Q: What does PBEsol give for TaTiSi2 (Cmmm) (-3% biaxial strain in the (001) plane)?
A: The volume per atom is 14.5 Å³ per atom.

Task: estimate the PET-MAD-S 1.6 (machine-learned potential) result for Pt2ZnCoO4 (P2/m) (-2% biaxial strain in the (100) plane).
Answer: volume per atom 10.5 Å³ per atom

Task: estimate the PBE result for WTaN2 (P-3m1).
Answer: volume per atom 10.5 Å³ per atom

Q: What does MACE-MPA-0 (machine-learned potential) give for SnSiO4 (Cmmm) (+0.75% biaxial strain in the (010) plane)?
A: The volume per atom is 10.3 Å³ per atom.

Q: What does PBEsol give for SrPbTi2O6 (Pmm2)?
A: The volume per atom is 12.1 Å³ per atom.

Task: estimate the PBE result for DyY2MnC7 (Cmcm).
Answer: volume per atom 12.0 Å³ per atom

Task: estimate the PET-MAD-S 1.6+D3(BJ) (machine-learned potential) result for MoW3S8 (Imm2).
Answer: volume per atom 17.9 Å³ per atom

Q: What does r²SCAN give for Pd2Si (dipalladium silicide) (P63/mmc) (at 6 GPa)?
A: The volume per atom is 13.7 Å³ per atom.
Experimentally, Pd2Si (P-62m) at ambient pressure has a volume of 13.94 Å³/atom (diffraction).

Task: estimate the CHGNet 0.3.0 (machine-learned potential) result for TiRuO4 (Cmmm).
Answer: volume per atom 11.0 Å³ per atom

Q: What does optB88-vdW give for Al2SeS (R3m) (at 6 GPa)?
A: The volume per atom is 21.4 Å³ per atom.

Task: estimate the LDA result for ZrTi2N3 (P-3m1) (at 5 GPa).
Answer: volume per atom 9.8 Å³ per atom

Task: estimate the PBEsol result for Ga2B3N3As2 (Cm) (at 2 GPa).
Answer: volume per atom 11.0 Å³ per atom